DFT results

* orthorhombic BiYO2Se (Cmcm): DFT-r2SCAN computed band gap 1.9 eV
* rhombohedral AlGaO3 (R-3): DFT-HSE06 computed band gap 6.1 eV [lab value: AlGaO3 (alloy, R-3c): band gap 6.45 eV (film, XPS energy-loss onset)]
* rhombohedral FeLiNa3H6 (R-3c): r2SCAN+rVV10 computed band gap 1.9 eV
* tetragonal SiC3 (P42/nmc): GW (G0W0@r2SCAN) computed band gap 2.7 eV
* chalcopyrite zinc silicon phosphide: DFT-HSE06 computed band gap 2.0 eV [lab value: band gap 2.07 eV (chalcopyrite, 298 K, pseudodirect, possibly indirect)]
* orthorhombic RuPaGe (Cmcm): DFT-r2SCAN computed band gap 0.0 eV
* chalcopyrite CuBTe2: an optimally tuned hybrid with spin-orbit coupling computed band gap 1.7 eV
* hexagonal TaKSe2 (P63/mmc): evGW0 computed band gap 1.1 eV
* ZrO2 (Pbcn): HSE06 with spin-orbit coupling computed band gap 6.0 eV [lab value: ZrO2 (P21/c): band gap 5.5 eV]
* trigonal Rh3Pt2O6 (P-3m1): r2SCAN+D4 computed band gap 0.0 eV
* orthorhombic Be4Sr2BaSi4B4O21 (Pmn21): DFT-HSE06 computed band gap 8.0 eV
* Cu2InO4 (R-3m): DFT-r2SCAN computed band gap 0.0 eV
* tetragonal hafnium germanate (I41/amd): DFT-HSE06 computed band gap 6.2 eV
* zinc-blende indium(III) arsenide (F-43m): DFT-HSE06 computed band gap 0.4 eV [lab value: band gap 0.36 eV (sphalerite, at Γ)]
* monoclinic Pb2Se5 (C2): DD-r2SCANH with spin-orbit coupling computed band gap 1.1 eV
* Ti2GeO6 (I41/amd): DFT-HSE06 computed band gap 3.8 eV